Nb5Cr in P4/mmm / DFT-r2SCAN (remark: without LO-TO splitting) / highest-frequency Γ mode without LO–TO splitting: 247 cm^-1
Tl2PdO2 in Cmc21 / DFT-PBEsol (remark: without LO-TO splitting) / highest-frequency Γ mode without LO–TO splitting: 505 cm^-1
YSc2In3S6 in C2/m / SevenNet-0 (machine-learned potential) (remark: without LO-TO splitting) / highest-frequency Γ mode without LO–TO splitting: 252 cm^-1
SrGa2Se2Te2 in Cccm, on the lattice of BaGa2Se2Te2 / DFT-r2SCAN (remark: without LO-TO splitting) / highest-frequency Γ mode without LO–TO splitting: 259 cm^-1
Pb2Cd2S3Te in Pm / HISS (remark: without LO-TO splitting) / highest-frequency Γ mode without LO–TO splitting: 300 cm^-1
WFe3Si2 in P4/mmm, +1.5% uniaxial strain along [100] / DFT-HSE06 (remark: without LO-TO splitting) / highest-frequency Γ mode without LO–TO splitting: 473 cm^-1
Li5AgCu4 in Cmmm / DFT-HSE06 (remark: without LO-TO splitting) / highest-frequency Γ mode without LO–TO splitting: 426 cm^-1
Ge3Si7 in R3m / DFT-r2SCAN (remark: without LO-TO splitting) / highest-frequency Γ mode without LO–TO splitting: 500 cm^-1 [lab value: Ge3Si7 (alloy, Fd-3m): highest zone-centre phonon 499 cm⁻¹ (film, Raman)]
As4Se3 in R-3m, at 1.5 GPa / DFT (LDA) (remark: without LO-TO splitting) / highest-frequency Γ mode without LO–TO splitting: 264 cm^-1
BaMgAu in P-6m2 / BLYP (remark: without LO-TO splitting) / highest-frequency Γ mode without LO–TO splitting: 209 cm^-1
Zr6CuIn in Pm-3 / HSE12 (remark: without LO-TO splitting) / highest-frequency Γ mode without LO–TO splitting: 258 cm^-1
cubic diamond (C), +1.12% shear strain between [001] and [110] / AIREBO (force field) (remark: without LO-TO splitting) / highest-frequency Γ mode without LO–TO splitting: 1651 cm^-1 [lab value: unstrained C (diamond, Fd-3m): highest zone-centre phonon 1332 cm⁻¹ (single crystal, T2g, Raman)]
TaNbW2Mo8 in P-1, +2.4% biaxial strain in the (100) plane, other dimensions held / DFT-r2SCAN (remark: without LO-TO splitting) / highest-frequency Γ mode without LO–TO splitting: 263 cm^-1
V3S2Se4 in P-3m1 / r2SCAN+D3(BJ) (remark: without LO-TO splitting) / highest-frequency Γ mode without LO–TO splitting: 375 cm^-1
Y3GeTe2 in P-3m1 / DFT-PBEsol (remark: without LO-TO splitting) / highest-frequency Γ mode without LO–TO splitting: 198 cm^-1
Ni2CuAl in Pmmm / PET-OMAD-S (machine-learned potential) (remark: without LO-TO splitting) / highest-frequency Γ mode without LO–TO splitting: 337 cm^-1
PbCdSSe in P63mc, on the lattice of HgCdSSe / DFT-r2SCAN (remark: without LO-TO splitting) / highest-frequency Γ mode without LO–TO splitting: 335 cm^-1
WMoS4 in P-6m2, -1% uniaxial strain along [11-20] / GFN1-xTB (tight binding) (remark: doubtful: it relaxed to a cell whose proportions differ from the given one's by over 8%; without LO-TO splitting) / highest-frequency Γ mode without LO–TO splitting: 447 cm^-1
LaIrGa5 in P4/mmm / DFT-PBEsol (remark: without LO-TO splitting) / highest-frequency Γ mode without LO–TO splitting: 225 cm^-1
K2Li4BiSb in Pmm2, -1.5% uniaxial strain along [001] / DFT-PBEsol (remark: without LO-TO splitting) / highest-frequency Γ mode without LO–TO splitting: 385 cm^-1
Sb2Te in P4/nmm / r2SCAN+D3(BJ) (remark: without LO-TO splitting) / highest-frequency Γ mode without LO–TO splitting: 147 cm^-1 [lab value: Sb2Te (P-3m1): highest zone-centre phonon 162 cm⁻¹ (film, Raman at room temperature)]
TiV5 in P-3m1 / PET-MAD-S 1.6 (machine-learned potential) (remark: without LO-TO splitting) / highest-frequency Γ mode without LO–TO splitting: 280 cm^-1
Si3C2 in Cm, -1.6% biaxial strain in the (001) plane / PET-OMAD-S (machine-learned potential) (remark: without LO-TO splitting) / highest-frequency Γ mode without LO–TO splitting: 994 cm^-1
BaGa in R-3m, +3% uniaxial strain along [11-20] / DFT (LDA) (remark: without LO-TO splitting) / highest-frequency Γ mode without LO–TO splitting: 223 cm^-1